Simulation summary

[PBEsol] Se4TaW, 2D form, on the lattice of TaWS4: ⟨d_NN⟩ = 2.531 Å, vertical distance between the top and bottom atoms = 3.527 Å, average Se-site bond length (3 nearest neighbors) = 2.542 Å
[PBEsol] LaCuOSe [P4/nmm], -1.6% biaxial strain in the (001) plane (remark: without LO-TO splitting): highest phonon wavenumber at q = 0 (without LO–TO splitting) = 456 cm^-1
[r2SCAN+rVV10] orthorhombic LaO3V: maximum spin magnetic moment on a single atom = 1.804 μB; vs measured: ordered moment 1.3 μB (for V, roughly, by neutron scattering)
[r2SCAN+rVV10] AgAuMg2 [Fm-3m], -3% biaxial strain in the (111) plane: density of states within about 0.2 eV of the Fermi energy = 0.243 states/eV per atom, mean Fermi speed = 13.42 10⁵ m/s